Computed values

Within DFT-LDA, InAlNSb (space group R3m, rhombohedral) (biaxial ε$_∥$ = +2%, (0001) plane) is found to have a cell volume per atom of 21.4 Å³ per atom. Cs$_2$SrV$_4$O$_{12}$ (space group P4/mmm, tetragonal) (under 3 GPa pressure) was studied in GGA-PBEsol, where its cell volume per atom equals 17.4 Å³ per atom. When Cs2SrV4O12 (P4/mmm) at ambient pressure is measured, the volume is 18.40 Å³/atom (diffraction). Within r²SCAN, SbGaS2Te (space group Imm2) is found to have a cell volume per atom of 31.0 Å³ per atom. Within WC, rhombohedral Ni$_3$S$_2$ is found to have a cell volume per atom of 12.9 Å³ per atom. As measured, it has a volume of 13.50 Å³/atom (diffraction). Within PET-MAD-S 1.6 (machine-learned potential), Sn$_3$Si (space group P3m1, trigonal) is found to have a cell volume per atom of 31.3 Å³ per atom. Within GGA-PBEsol, CoPdGe$_2$ (space group P2$_1$, monoclinic) is found to have a cell volume per atom of 13.8 Å³ per atom. Within r²SCAN, α-CsSnI$_3$ (space group Pm$\bar{3}$m, cubic) ([111] axis strained uniaxially by +2.4%) is found to have a cell volume per atom of 49.0 Å³ per atom. In the lab, unstrained CsSnI3 (Pnma) shows a volume of 43.59 Å³/atom (300 K, diffraction). Ga$_2$S$_2$Te (space group I4$_1$md, tetragonal) (biaxial ε$_∥$ = +1.2%, (001) plane) was studied in r²SCAN+D3(BJ), where its cell volume per atom equals 25.8 Å³ per atom. Ni$_6$GeSi (space group P4/mmm, tetragonal) (biaxial ε$_∥$ = -1%, (001) plane) was studied in GGA-PBEsol, where its cell volume per atom equals 10.6 Å³ per atom. MnSiCO (space group Cm) (+0.75% biaxial strain in the (001) plane) was studied in MACE-MPA-0 (machine-learned potential), where its cell volume per atom equals 12.0 Å³ per atom. NaCd (space group Pmmn, orthorhombic) ([100] axis strained uniaxially by -1.2%) was studied in MACE-MPA-0 (machine-learned potential) (remark: doubtful: it relaxed to a cell whose proportions differ from the given one's by over 8%), where its cell volume per atom equals 26.5 Å³ per atom. Cd$_6$TeS$_3$Se$_2$ (space group Cm, monoclinic) (biaxial ε$_∥$ = -0.5%, (001) plane) was studied in r²SCAN, where its cell volume per atom equals 27.9 Å³ per atom. Within GGA-PBE, Hf$_2$NbN$_3$ (space group Immm, orthorhombic) is found to have a cell volume per atom of 11.4 Å³ per atom. TaNb$_3$N$_4$ (space group Pm, monoclinic) was studied in GGA-PBE, where its cell volume per atom equals 13.1 Å³ per atom. InGaNAs (space group P3m1, trigonal) was studied in optB88-vdW, where its cell volume per atom equals 20.1 Å³ per atom. PrFe$_2$GaBi (space group I4mm, tetragonal) was studied in SevenNet-l3i5 (machine-learned potential) (remark: doubtful: it relaxed to a cell whose proportions differ from the given one's by over 8%), where its cell volume per atom equals 20.3 Å³ per atom. Within GGA-PBE, delafossite ScCuO2 (space group R-3m) (+2.4% uniaxial strain along [0001]) is found to have a cell volume per atom of 13.1 Å³ per atom. As measured, unstrained ScCuO2 (R-3m) has a volume of 12.75 Å³/atom (diffraction). Within PET-OMat-S (machine-learned potential), SnP3 (space group R-3m) (+1.5% uniaxial strain along [0001]) is found to have a cell volume per atom of 21.6 Å³ per atom. Measurements on unstrained SnP3 (R-3m) find a volume of 20.65 Å³/atom (diffraction). Cd$_2$PI (space group R3m, rhombohedral) was studied in DFT-LDA, where its cell volume per atom equals 29.5 Å³ per atom. Within PET-MAD-S 1.6 (machine-learned potential), YAl$_5$N$_6$ (space group P$\bar{3}$m1, trigonal) (under 12 GPa pressure) is found to have a cell volume per atom of 8.8 Å³ per atom. soda niter (NaNO$_3$) ([11$\bar{2}$0] axis strained uniaxially by -0.5%) was studied in GGA-PBE, where its cell volume per atom equals 13.1 Å³ per atom. In experiments on unstrained NaNO3 (R-3c), the volume is 12.48 Å³/atom (293 K, diffraction). In$_2$Ga$_3$N$_5$ (space group R$\bar{3}$m, rhombohedral) was studied in CHGNet 0.3.0 (machine-learned potential), where its cell volume per atom equals 11.0 Å³ per atom. Li2TaNbS6 (space group R3) (-2% biaxial strain in the (0001) plane) was studied in GGA-PBE, where its cell volume per atom equals 19.0 Å³ per atom. Within r²SCAN+rVV10, B$_2$NAs (space group P$\bar{6}$m2, hexagonal) is found to have a cell volume per atom of 13.5 Å³ per atom. Within r²SCAN, Zr$_2$Mo$_5$CrN$_8$ (space group P2/m, monoclinic) is found to have a cell volume per atom of 10.3 Å³ per atom. IrCo$_2$Ni (space group P4/mmm, tetragonal) was studied in GGA-PBE, where its cell volume per atom equals 11.9 Å³ per atom. SnGe (space group F$\bar{4}$3m, cubic) ([111] axis strained uniaxially by +0.5%) was studied in GGA-PBE, where its cell volume per atom equals 30.1 Å³ per atom. Sr2PdO3 (space group Immm) (+1.2% biaxial strain in the (001) plane) was studied in r²SCAN, where its cell volume per atom equals 15.4 Å³ per atom. In the lab, unstrained Sr2PdO3 (Immm) shows a volume of 15.05 Å³/atom (diffraction). PbSn3O4 (space group Cm) was studied in rev-vdW-DF2, where its cell volume per atom equals 18.2 Å³ per atom. Sr$_2$AlTaO$_6$ (space group R$\bar{3}$, rhombohedral) was studied in GGA-PBEsol, where its cell volume per atom equals 11.8 Å³ per atom. Cs3ZnBr5 (space group I4/mcm) was studied in GGA-PBEsol, where its cell volume per atom equals 37.9 Å³ per atom. Within PET-MAD-S 1.6 (machine-learned potential), HfTiGe$_2$ (space group Cmmm, orthorhombic) is found to have a cell volume per atom of 17.2 Å³ per atom.